Calculated properties

BiSbTe<sub>3</sub>, 2D sheet, under an in-plane biaxial strain of +0.5% by DFT (PBE) -> conduction band minimum below the vacuum level 4.38 eV
HfSiO4 in P-4m2 by GW (G0W0 from PBE) -> theoretical electronic band gap 3.79 eV [experiment: HfSiO4 (amorphous): band gap = 6.0 eV]
Ni<sub>3</sub>AgCu<sub>2</sub>Bi<sub>2</sub> in Pmm2, uniaxial strain ε = -1.6% along [010] by SevenNet-0 (machine-learned potential) (remark: doubtful: it relaxed to a cell whose proportions differ from the given one's by over 8%) -> total energy per atom referenced to zero strain 0.502 meV atom⁻¹, axial stress under uniaxial loading (tensile positive) -0.591 GPa
TaWCB in P-6m2 by PET-OMAD-S (machine-learned potential) (remark: without LO-TO splitting) -> highest phonon wavenumber at q = 0 (without LO–TO splitting) 714 cm^-1
LiCoOSe in R3m, at p = 4.5 GPa by PET-OMat-S (machine-learned potential) -> frequency of the lowest Γ-point optical mode (negative values denote imaginary frequencies) 173.8 cm^-1
BaTi<sub>2</sub>O<sub>5</sub> (barium dititanate) in C2/m by DFT (PBE) -> theoretical E<sub>g</sub> (direct) 2.402 eV
MnMoN<sub>2</sub> in P-6m2, +2% (11-20) biaxial strain by HSEsol -> maximum spin magnetic moment on a single atom 3.804 μ_B
ordered Sc<sub>0.5</sub>In<sub>0.5</sub>N in C2/m, -0.5% (001) biaxial strain by DFT (LDA) -> mean atomic volume 11.6 Å³/atom
PbSi<sub>4</sub>C<sub>5</sub> in R3m, -3.6% (0001) biaxial strain by DFT (PBE) -> total energy per atom referenced to zero strain 47.99 meV atom⁻¹, average in-plane stress (tensile positive) -19.18 GPa
Cr3AsF12 in Im-3m by DFT (r2SCAN) -> maximum spin magnetic moment on a single atom 2.870 μ_B
ThHg<sub>2</sub> in P6<sub>3</sub>/mmc, under biaxial strain of -3.6% in the (10-10) plane, other dimensions fixed by optB88-vdW -> DOS within ~0.2 eV of E<sub>F</sub> 0.513 states/eV per atom
rutile SnO2 in P42/mnm by PBE0 -> theoretical E<sub>g</sub> (direct) 3.104 eV [experiment: band gap = 3.6 eV (tetragonal)]
In4Se3S in P3m1 by PBE+D3(BJ) -> bulk modulus 29 GPa
ordered MoS<sub>0.5</sub>Te<sub>1.5</sub> in P3m1 by rev-vdW-DF2 -> a 3.438 angstrom, cell parameter along the c axis 13.61 angstrom, volumetric mass density 7.231 g/cm^3, mean nearest-neighbour distance 2.632 angstrom, minimum first-shell distance around Mo 2.458 angstrom, longest Mo–X distance (X = first-shell neighbor) 2.734 angstrom
ε-iron monosilicide, +1.6% (001) biaxial strain by WC (remark: doubtful: the gap is so narrow that the bands may be crossed or inverted) -> theoretical electronic band gap 0.12 eV [experiment: unstrained FeSi (B20, P213): band gap = 0.05 eV (at low temperature, approximate)]
AlInGa4As6 in Cm, +1.2% biaxial strain in the (001) plane by DFT (PBEsol) -> longest Al–X distance (X = first-shell neighbor) 2.503 angstrom, out-of-plane strain ε<sub>⊥</sub> for the (001) orientation -0.596 %
B<sub>3</sub>SbAs<sub>2</sub> in Imm2 by DFT (r2SCAN) -> directionally averaged hole effective mass (harmonic mean) 0.220 mₑ
GaInO<sub>3</sub> in R3c by DFT (LDA) -> directionally averaged hole effective mass (harmonic mean) 1.523 mₑ
MgCd2Zn5Te8 in P3m1 by SevenNet-0 (machine-learned potential) (remark: without LO-TO splitting) -> highest phonon wavenumber at q = 0 (without LO–TO splitting) 262 cm^-1
CdHgS2 in P3m1, +1% uniaxial strain along [0001] by PET-MAD-S 1.6 (machine-learned potential) -> total energy per atom referenced to zero strain 0.462 meV atom⁻¹, axial stress under uniaxial loading (tensile positive) 0.597 GPa
CaMgFeH<sub>6</sub> in F-43m by DFT (PBE) (remark: without LO-TO splitting) -> highest phonon wavenumber at q = 0 (without LO–TO splitting) 1796 cm^-1
Ti3Co3Ge2Si in P-6, +1.5% shear strain between [11-20] and [1-100] by PET-OMat-S (machine-learned potential) -> total energy per atom referenced to zero strain 0.726 meV atom⁻¹, tangential stress 1.154 GPa
AlB2-type tungsten diboride in P6/mmm by BLYP -> mean atomic volume 9.2 Å³/atom [experiment: volume = 8.03 Å³/atom (diffraction)]
Co (cobalt) in Fm-3m, spin-unpolarized by DFT (PBEsol) -> DOS within ~0.4 eV of E<sub>F</sub> 2.166 states/eV per atom, energy difference ΔE relative to the calculation started from ferromagnetic (FM) order 128.8 meV per Co atom